CaMg2PBi in P3m1
functional: WC
mean atomic volume: 26 A^3/atom

Pt6GeSi2 in P31m, +1.5% (0001) biaxial strain
functional: PBEsol
remark: doubtful: the cell's symmetry or starting geometry may have kept it from a lower structure
mean atomic volume: 15 A^3/atom

Zr3O in P6322, -1.5% uniaxial strain along [11-20]
functional: PBEsol
mean atomic volume: 17 A^3/atom
lab value: unstrained Zr3O (R-3c): volume 17.83 Å³/atom (diffraction)

Hg4SeTe3 in R3m
functional: r2SCAN+D4
mean atomic volume: 34 A^3/atom

ordered AlP0.2As0.8 in R3m
functional: PET-MAD-S 1.6 (machine-learned potential)
mean atomic volume: 22 A^3/atom

ordered PtRuGe0.5Si1.5 in Pm, +3% (001) biaxial strain
functional: PET-OMAD-S (machine-learned potential)
mean atomic volume: 15 A^3/atom

Ge3TiO8 in C2/m
functional: r²SCAN
mean atomic volume: 10 A^3/atom

ordered InP0.25As0.75 in R3m, under 1 GPa pressure
functional: PBE+D3
mean atomic volume: 28 A^3/atom

Sr2InTaO6 in Fm-3m
functional: AM05
mean atomic volume: 14 A^3/atom
lab value: volume 13.84 Å³/atom (diffraction)

Cs2SnBrClI4 in I4mm, -1.5% (001) biaxial strain
functional: PET-OMat-S+D3(BJ) (machine-learned potential)
mean atomic volume: 41 A^3/atom

AlB7N8 in Cmm2
functional: PET-OMat-S+D3(BJ) (machine-learned potential)
mean atomic volume: 9 A^3/atom

wurtzite magnesium telluride, under 1.5 GPa pressure
functional: PBE
mean atomic volume: 33 A^3/atom
lab value: MgTe (P63mc) at ambient pressure: volume 32.42 Å³/atom (diffraction)

Ge3SiO8 in R-3, -1.2% biaxial strain in the (0001) plane
functional: rigid-ion Morse (force field)
mean atomic volume: 9 A^3/atom

wurtzite copper(I) iodide in P6_3mc
functional: LDA
mean atomic volume: 26 A^3/atom
lab value: volume 28.51 Å³/atom (diffraction)

ordered Ge0.5Si2Sn0.5C2 in P3m1, -2% (10-10) biaxial strain
functional: MACE-MPA-0 (machine-learned potential)
mean atomic volume: 13 A^3/atom

InGaNAs in R3m, ε_[0001] = +1%, uniaxial
functional: PBE
mean atomic volume: 20 A^3/atom

Y2Li2MgSn in P-6m2
functional: LDA
mean atomic volume: 23 A^3/atom

MnZnTi2O6 in R3
functional: PBE
mean atomic volume: 11 A^3/atom

zinc blende Sn0.5Ge0.5
functional: r²SCAN
mean atomic volume: 29 A^3/atom

β-triniobium octabromide, -1% (0001) biaxial strain
functional: LDA
mean atomic volume: 24 A^3/atom
lab value: unstrained Nb3Br8 (R-3m): volume 25.64 Å³/atom (diffraction)

RbTa2O5 in Cmmm
functional: PBEsol
mean atomic volume: 13 A^3/atom

trigonal Te in P3221
functional: PBEsol
mean atomic volume: 32 A^3/atom
lab value: volume 34.00 Å³/atom (diffraction)

selenium (Se) in P3_121
functional: PET-MAD-S 1.6+D3(BJ) (machine-learned potential)
remark: doubtful: it relaxed to a cell whose proportions differ from the given one's by over 8%
mean atomic volume: 28 A^3/atom
lab value: volume 27.26 Å³/atom (diffraction)

Zn4S3Se in P3m1, +2% biaxial strain in the (0001) plane
functional: Stillinger-Weber (force field)
mean atomic volume: 21 A^3/atom